First-principles data

1. TiS₂, 2D sheet: PBE+SOC (remark: doubtful: the gap is so narrow that the bands may be crossed or inverted) computed smallest direct gap 0.412 eV
2. Cu2In2SSe3 (C2), +4.5% biaxial strain in the (100) plane: HSE (remark: doubtful: the gap is so narrow that the bands may be crossed or inverted) computed smallest direct gap 0.157 eV; vs measured: CuInSe1.5S0.5 (alloy, I-42d): band gap = 1.1 eV (film, 295 K, optical transmission)
3. Al4Te2SeS (P3m1), on the lattice of Ga4Te2SeS: PBE+D3 computed smallest direct gap 0.941 eV
4. Ca2WTeO8 (I-4), -3% biaxial strain in the (100) plane: HSE06@PBE computed smallest direct gap 4.763 eV
5. spinel CdLu₂S₄: HSE06@PBE computed smallest direct gap 2.129 eV; vs measured: band gap = 2.5 eV (powder, 300 K, optical)
6. Y₂O₃ (P3̄m1), on the lattice of La2O3: HSE06@PBE computed smallest direct gap 4.875 eV; vs measured: unstrained Y2O3 (Ia-3): band gap = 5.6 eV (approximate value)
7. GaIn₃Se₃S, 2D sheet, -1.2% biaxial strain in its plane: revPBE+D3(BJ) computed smallest direct gap 2.001 eV
8. SnGe₂N₄ (Imma), +1.5% biaxial strain in the (001) plane, other dimensions held: DFT-LDA computed smallest direct gap 0.265 eV
9. ordered AlP₀.₂₅As₀.₇₅ (Amm2): DFT-LDA computed smallest direct gap 1.407 eV
10. Mg3ZnO4 (Cmmm): LAK computed smallest direct gap 4.461 eV
11. Ga₇InP₅As₃ (Cm): HSE06@PBE computed smallest direct gap 1.562 eV
12. ordered Sn₀.₂₅Si₀.₇₅O₂ (R3m): vdW-DF-C09 computed smallest direct gap 2.956 eV